Formula & Symmetry & Case & Theory & Remark & Result & expt. \\
\hline
ZrTiS$_{2}$Se$_{2}$ & #156 & - & DFT-LDA & - & bulk modulus 46 GPa & - \\
In2TeSe & P-6m2 & +4.5% biaxial strain in the (0001) plane & r2SCAN+D3(BJ) & - & energy relative to the unstrained cell 26.70 meV/atom; mean in-plane stress, positive in tension 2.711 GPa & - \\
Pd$_{6}$GeSi$_{2}$ & #174 & (0001)-plane biaxial strain: +3% & r2SCAN meta-GGA & - & calculated band gap 0.00 eV & - \\
lanthanum ferrite & #167 & at 8 GPa & DFT (PBEsol) & - & volume 10.7 Å³ per atom & LaFeO3 (Pnma) at ambient pressure: volume = 12.10 Å³/atom (50 K, diffraction) \\
Ag$_{2}$Cu$_{7}$Sn$_{3}$ & #156 & - & DFT (PBEsol) & - & lattice constant a 4.378 Å; lattice constant c 10.81 Å; density 9.408 g/cm³; mean distance to the nearest neighbour 2.610 Å & - \\
Pb$_{4}$S$_{2}$TeSe & #6 & - & r2SCAN+rVV10 & - & calculated smallest direct gap 0.575 eV & - \\
ZrTa$_{2}$MoSi$_{8}$ & #21 & - & r2SCAN meta-GGA & - & density of states within about 0.4 eV of the Fermi level 0.344 states/eV per atom & - \\
ordered Ga$_{0.5}$Al$_{0.5}$Bi & #156 & - & DFT (PBE) & - & lowest optical phonon at the zone centre (negative if imaginary) 26.17 cm⁻¹ & - \\
nickel phosphorus trisulfide & #12 & biaxially strained by +1% in the (001) plane, cell otherwise fixed & DFT-LDA & - & calculated band gap 0.27 eV & unstrained NiPS3 (monoclinic, C2/m): band gap = 1.6 eV (approximate) \\
H2CdSnO4 & Pm & - & MACE-MPA-0 (machine-learned potential) & - & lowest optical phonon at the zone centre (negative if imaginary) 99.49 cm⁻¹ & - \\
Na$_{2}$AuAgZn$_{2}$ & #187 & - & SevenNet-l3i5 (machine-learned potential) & doubtful: it relaxed to a cell whose proportions differ from the given one's by over 8% & elastic constant C44 10.98 GPa; Poisson's ratio (Hill average) 0.364; longitudinal speed of sound in a polycrystal 2.674 km/s; transverse speed of sound in a polycrystal 1.235 km/s; elastic Debye temperature 154.3 K & - \\
Li2SrTa2O7 & I4/mmm & - & DFT (PBEsol) & without LO-TO splitting & highest zone-center phonon frequency 776 cm⁻¹ & - \\
ZrVF$_{6}$ & #139 & - & MACE-MPA-0 (machine-learned potential) & - & volume 17.7 Å³ per atom & ZrVF6 (Fm-3m): volume = 16.74 Å³/atom (diffraction) \\
vanadium(III) oxybromide & - & freestanding sheet & HSE06 hybrid DFT & - & net magnetic moment 0.67 μB per atom & - \\
ordered MoS$_{1.25}$Se$_{0.75}$ & #156 & - & SCAN & - & mean electron effective mass 0.76 electron masses & - \\
ZrTiVN$_{3}$ & #156 & ε_[1-100] = -1.6%, uniaxial & r2SCAN meta-GGA & - & mean transverse strain 0.425 % & - \\
CdHfO3 & Cm & - & SevenNet-0 (machine-learned potential) & - & formation energy -2.46 eV per atom & - \\
ScCu$_{2}$InO$_{4}$ & #12 & - & PW91 & - & calculated smallest direct gap 1.277 eV & - \\
NaCl-type gallium nitride & - & - & DFT (PBEsol) & - & volume 9.4 Å³ per atom & GaN (P63mc): volume = 11.52 Å³/atom (diffraction) \\
ordered MoAs$_{0.75}$P$_{0.25}$ & #5 & (100)-plane biaxial strain: -1% & PET-OMat-S (machine-learned potential) & - & energy relative to the unstrained cell 3.985 meV/atom; mean in-plane stress, positive in tension -4.061 GPa & - \\
ReB2 & Pmmn & - & r2SCAN meta-GGA & - & volume 9.2 Å³ per atom & ReB2 (P63/mmc): volume = 9.08 Å³/atom (diffraction) \\
ordered Ga$_{0.5}$Al$_{0.5}$P & #31 & (001)-plane biaxial strain: -3% & DFT (PBEsol) & - & volume 19.6 Å³ per atom & - \\
Ca2SbPO6 & Fm-3m & at 12 GPa & HSE06@PBE & - & calculated smallest direct gap 4.176 eV & - \\
RuCo$_{3}$Si$_{8}$ & #65 & (001)-plane biaxial strain: -1.5% & DFT (PBE) & - & calculated band gap 0.00 eV & - \\